First-principles data

We ran DFT (LDA) on MgScAu2 (space group Fm-3m) and found that its volume is 17 Å³/atom.

When Ag2 Cs1 I3 (space group Immm, No. 71) is calculated with DFT (LDA), the volume is 35 Å³/atom. Experiment gives Ag2 Cs1 I3 (Pnma) a volume of 39.52 Å³/atom (diffraction).

When Cs1 O6 Sb1 Te1 (space group P312, No. 149) is calculated with DFT (r2SCAN), the mean electron effective mass is 0.51 m_e.

We ran PET-MAD-S 1.6 (machine-learned potential) on Hg2 Mg1 S5 Se1 Zn3 (space group Cm, No. 8) and found that its lowest optical phonon at the zone centre (negative if imaginary) is 14.70 cm⁻¹.

When As3 Hf2 S1 (space group P4mm, No. 99) is calculated with MACE-MPA-0 (machine-learned potential), the volume is 19 Å³/atom.

When Bi1 In4 Ni1 (space group P4/mmm, No. 123) is calculated with DFT (LDA), the volume is 24 Å³/atom.

We ran r2SCAN+SOC on Cl6 Na2 Ti1 (space group P$\bar{3}$m1, No. 164) and found that its formation energy is -1.9 eV/atom.

When CrAu5 (space group C2/m) is calculated with rev-vdW-DF2 (remark: not the ground state), the computed band gap is 0.0 eV.

When příbramite (CuSbSe2) (space group Pnma) is calculated with DFT (r2SCAN) (remark: without LO-TO splitting), the highest zone-center phonon frequency is 219 cm-1. In the lab, CuSbSe2 (Pnma) shows a highest zone-centre phonon of 223.1 cm⁻¹ (film, far-infrared FTIR).

When LiY2AuO2Te2 (space group P-4m2) is calculated with HISS, the computed smallest direct gap is 2.373 eV.

We ran SCAN on Co1 Mo3 Rh2 (space group P$\bar{6}$m2, No. 187) (at a pressure of 2 GPa) and found that its computed band gap is 0.0 eV.

We ran hybrid DFT (HSE06) on Ba2SrY (space group Cmmm) (remark: doubtful: it includes the strain energy of another functional's geometry) and found that its formation energy is 0.2 eV/atom.

We ran PET-OMAD-S (machine-learned potential) on In4 P3 Sb1 (space group P$\bar{4}$3m, No. 215) and found that its volume is 28 Å³/atom.

When Cd3 Mg1 Se1 Te3 (space group P3m1, No. 156) is calculated with PBEsol+D3(BJ), the hole mass (harmonic mean over directions) is 0.234 m_e, the shear modulus (Hill average) is 12.25 GPa, the Young's modulus (Hill average) is 33.80 GPa, the elastic constant C11 is 64.29 GPa and the elastic constant C12 is 40.59 GPa.

We ran DFT (r2SCAN) on Li2AuInCl6 (space group R3) and found that its lowest optical phonon at the zone centre (negative if imaginary) is 41.96 cm⁻¹, its mean electronic relative permittivity is 3.440 and its long-wavelength refractive index (mean over directions) is 1.855.

When Cl1 Li1 Se1 Zn1 (space group R3m, No. 160) is calculated with PET-OMAD-S (machine-learned potential) (remark: without LO-TO splitting), the highest zone-center phonon frequency is 321 cm-1.

We ran DFT-PBEsol on InAl3GaPAs4 (space group Cm) and found that its volume is 23 Å³/atom.

When Ba1 Ca1 Cd1 Sb2 (space group Cmc2$_{1}$, No. 36) is calculated with mBEEF, the hole mass (harmonic mean over directions) is 0.257 m_e.

When C11b Cr$_{2}$Al ([100] axis strained uniaxially by -1%) is calculated with DFT (LDA) (remark: without LO-TO splitting), the highest zone-center phonon frequency is 408 cm-1.

We ran DFT (LDA) on Ni2 Si2 Zr1 (space group I4/mmm, No. 139) and found that its density of states within about 0.2 eV of the Fermi level is 0.575 states/eV per atom.

When Al2 Ga1 N4 Sc1 (space group P$\bar{4}$2m, No. 111) is calculated with SCAN, the mean electron effective mass is 0.31 m_e.

When In1 N1 Zr2 (space group R$\bar{3}$m, No. 166) is calculated with HSE12s, the density of states within about 0.2 eV of the Fermi level is 0.391 states/eV per atom and the mean Fermi velocity is 4.460 10⁵ m/s.

When Cd3 Hg1 O4 (space group Pmmm, No. 47) ([010] axis strained uniaxially by +1.5%) is calculated with PET-OMat-S (machine-learned potential), the volume is 14 Å³/atom.

We ran DFT-PBEsol on Al3 Cu1 Ga1 In1 S8 (space group R3m, No. 160) and found that its elastic Debye temperature is 404.4 K.

When YGe3 (space group Pm-3m) is calculated with PET-OMAD-S (machine-learned potential) (remark: without LO-TO splitting), the highest zone-center phonon frequency is 197 cm-1.

When Co3 Ir1 Nb4 (space group I4/mmm, No. 139) ([110] axis strained uniaxially by -1.5%) is calculated with DFT (r2SCAN), the computed band gap is 0.0 eV.

We ran rVV10 on S3 Sn2 (space group C2/m, No. 12) (remark: doubtful: it relaxed to a cell whose proportions differ from the given one's by over 8%) and found that its density of states within about 0.2 eV of the Fermi level is 0.369 states/eV per atom.

We ran PET-OMat-S (machine-learned potential) on Ga1 La2 Pt1 (space group P4/mmm, No. 123) and found that its elastic constant C44 is 16.84 GPa, its Poisson's ratio (Hill average) is 0.353, its longitudinal speed of sound in a polycrystal is 3.199 km/s, its transverse speed of sound in a polycrystal is 1.525 km/s and its elastic Debye temperature is 172.6 K.

We ran M06-2X on Cl5 Cs2 I1 Sn2 (space group Amm2, No. 38) (-2% (001) biaxial strain) and found that its computed band gap is 4.0 eV.

We ran MEAM (force field) on Fe3 Mn1 (space group Pm$\bar{3}$m, No. 221) and found that its bulk modulus is 164 GPa.

When In3AlAs4 (space group I-42m) is calculated with r2SCAN+D3(BJ)-ATM, the volume is 27 Å³/atom.

We ran SevenNet-l3i5 (machine-learned potential) on Mg2SiO4 (space group P-3m1) (+1.2% uniaxial strain along [1-100]) and found that its energy relative to the unstrained cell is 0.555 meV/atom and its uniaxial stress, positive in tension is 1.346 GPa.